{"formula": "TiNb6V4O14", "sg": "C2/c, No. 15", "xc": "r2SCAN+U", "formation energy [eV per atom]": -2.52}
{"formula": "KNa2AgAu2Se3", "sg": "C2/m, No. 12", "xc": "r2SCANh", "formation energy [eV per atom]": -0.76}
{"formula": "Rb4CuCdSnAs", "sg": "Pmma, No. 51", "xc": "DFT-r2SCAN", "formation energy [eV per atom]": -0.32}
{"formula": "spinel mercury indium sulfide", "xc": "r2SCAN+rVV10", "formation energy [eV per atom]": -0.66}
{"formula": "TiB2O5", "sg": "Amm2, No. 38", "xc": "r2SCANh", "formation energy [eV per atom]": -2.70}
{"formula": "cesium dichloroiodide", "sg": "P63/mmc, No. 194", "xc": "HSE06+D3", "formation energy [eV per atom]": -1.20, "lab value": "CsICl2 (R-3m): formation enthalpy = -511 kJ/mol (powder, reaction calorimetry with aqueous silver nitrate)"}
{"formula": "Al28Si6P21", "sg": "P-4m2, No. 115", "xc": "DFT-r2SCAN", "formation energy [eV per atom]": -0.53}
{"formula": "Tl4Te2SeS", "sg": "Pmc21", "xc": "optB86b-vdW", "formation energy [eV per atom]": -0.20}
{"formula": "ScNb2C2N", "sg": "I4/mmm, No. 139", "xc": "DFT-r2SCAN", "formation energy [eV per atom]": -1.12}
{"formula": "BaMg3BiSb2Te", "sg": "P-3m1, No. 164", "xc": "optB86b-vdW", "formation energy [eV per atom]": -0.69}
{"formula": "Ag5NiCo3MnO10", "sg": "C2, No. 5", "xc": "r2SCAN+U", "formation energy [eV per atom]": -1.02}
{"formula": "BaGeSi", "sg": "Pnma, No. 62", "xc": "DFT-r2SCAN", "formation energy [eV per atom]": -0.53}
{"formula": "Ba4SrFeSb2O12", "sg": "Fmm2, No. 42", "xc": "r2SCAN+U", "formation energy [eV per atom]": -2.49}
{"formula": "La3MgS4", "sg": "R-3m, No. 166", "xc": "DFT-r2SCAN", "formation energy [eV per atom]": -2.17}
{"formula": "Co2Al2Si", "sg": "P-3m1, No. 164", "xc": "DFT-r2SCAN", "formation energy [eV per atom]": -0.45}
{"formula": "BeSiB2O6", "sg": "Fdd2", "xc": "DFT-r2SCAN", "formation energy [eV per atom]": -2.64}